| formula | space group | system | functional | remark | result | measured |
|---|---|---|---|---|---|---|
| Ti₂Si₂O₇ | #12 | - | r2SCAN+rVV10 | - | energy of formation -3.1 eV per atom | - |
| elpasolite Cs₂NaScF₆ | #225 | - | HSE | - | theoretical band gap 9.4 eV | - |
| defect chalcopyrite HgAl₂Te₄(102) surface | - | - | r2SCAN+rVV10 | - | surface energy 0.5 J/m² | - |
| ordered InAs₀.₇₅P₀.₂₅(110) surface | #215 | - | r2SCAN+rVV10 | - | surface energy 0.7 J/m² | - |
| Pd₄Cu₃Al₂ | #164 | - | r²SCAN | - | volume 13 Å³ per atom | - |
| β-calcium orthosilicate(100) surface | #14 | - | r²SCAN | - | surface energy 1.0 J/m² | - |
| CdP2 | P63/mmc | - | Boltzmann transport with scattering in proportion to the density of states (r2SCAN's bands fitted to HSE06's, with spin-orbit coupling) | - | Seebeck coefficient without doping at 600 K, with scattering in proportion to the density of states -25 μV/K; Seebeck coefficient with 10²¹ electrons per cm³ at 600 K, with scattering in proportion to the density of states -19 μV/K; Seebeck coefficient with 10²¹ holes per cm³ at 600 K, with scattering in proportion to the density of states 15 μV/K | - |
| BaCaMg | #107 | - | r²SCAN | - | energy of formation 0.0 eV per atom | - |
| Li₃Co₂GaO₆ | #164 | - | r2SCAN+U | - | net moment 0.0 μB per atom | - |
| Cd₂P₃Cl | #15 | - | HSE | - | volume 23 Å³ per atom | Cd2P3Cl (Cc): volume = 22.13 Å³/atom (diffraction) |
| CCl2F2 | Fdd2 | - | r2SCAN+D4 | - | energy of formation -1.1 eV per atom | - |
| HfTiN | Cmmm | - | r²SCAN | - | density 9.64 g/cm³; energy above competing phases 18 meV/atom; cohesive energy 6.70 eV/atom; states at Fermi level 0.42 per eV per atom | - |
| BiNiSe | #198 | - | r2SCAN+rVV10 | the magnetic order is undecided | net moment 0.0 μB per atom | - |
| MnP-type molybdenum monoarsenide | - | - | r2SCAN, intrinsic part, bands filled at 300 K | - | spin Hall conductivity in r2SCAN with the spin along its own flow 106 ħ/e S/cm; spin Hall conductivity in r2SCAN -99 ħ/e S/cm | - |
| TaNb₂B₆ | #191 | - | r2SCAN+rVV10 | - | spin polarisation of the current, negative for the minority spin 0.00 %; root-mean-square Fermi velocity 8.56 10⁵ m/s; lowest plasma frequency of any direction 7.72 eV; resistivity times mean free path 6.6 10⁻¹⁶ Ω m²; resistivity times mean free path, along the best axis 6.1 10⁻¹⁶ Ω m²; resistivity times mean free path, along the worst axis 7.8 10⁻¹⁶ Ω m² | - |
| Ga₄SnSb₂Te | #82 | - | HSE | - | energy of formation -0.2 eV per atom | - |
| Na4PbBi3 | Pmma | (221) surface | r2SCAN+rVV10 | - | work function 3.3 eV | - |
| alumotantite (aluminum orthotantalate) | - | - | HSE | - | static permittivity 32 | - |
| ilmenite-type sodium metaniobate | #148 | - | GGA-PBEsol | - | net moment 0.0 μB per atom | - |
| AgRu2V3O12 | P-1 | gap: own, wavelength: 248, period: 100, width: 30, height: 150 | Meep, on r2SCAN+U | - | wire-grid extinction ratio at 248 nm 20.8 dB; wire-grid transmittance at 248 nm 48 % | - |
| Ca₃SnN₃ | #148 | - | DD-r2SCANH with spin-orbit coupling | - | excess of the least direct gap over the band gap by DD-r2SCANH 0.39 eV | - |
| Sc3GeTe2 | R-3m | (01-18) surface | r²SCAN | - | surface energy 0.8 J/m² | - |
| tetragonal iron hemiboride | #140 | - | phonons alone in PBEsol, with the spins held in order, at 300 K | - | phonon-limited mean free path of electrons at 300 K 6.5 nm; phonon-limited resistivity at 300 K 16.54 μΩ cm | resistivity = 38 μΩ cm (293 K) |
| SrTi₂As₂O | #123 | - | r²SCAN | - | energy of formation -1.8 eV per atom | - |